DFT results

With r2SCAN+D3(BJ), we obtain for S7TeZr4 (Cm, No. 8) an atomic volume of 24.3 Å^3/atom. Calculations on the LaSeTeTl (11-20) surface (R3m, No. 160) (4.5 Å film) with r2SCAN meta-GGA yield an E_surf of 0.42 J/m^2. Calculations on SrAu2SnSe4 (I222) with DFT (PBEsol) yield an E_form of -0.62 eV per atom. In experiments on Cl4Zr (P2/c), a = 6.361, b = 7.407, c = 6.256 Å (X-ray diffraction, on the paper's own axes) and the density is 2.8 g/cm³ (specific gravity). Calculations on Cl4Zr (P2/c, No. 13) with r2SCAN+D3(BJ) yield a lattice constant a of 6.314 Å, a unit-cell parameter b of 7.350 Å, a cell length c of 6.220 Å, a density of 2.838 g cm⁻³, an average nearest-neighbour interatomic distance of 2.393 Å and an angle between the a and c axes of the conventional cell of 109.1 °.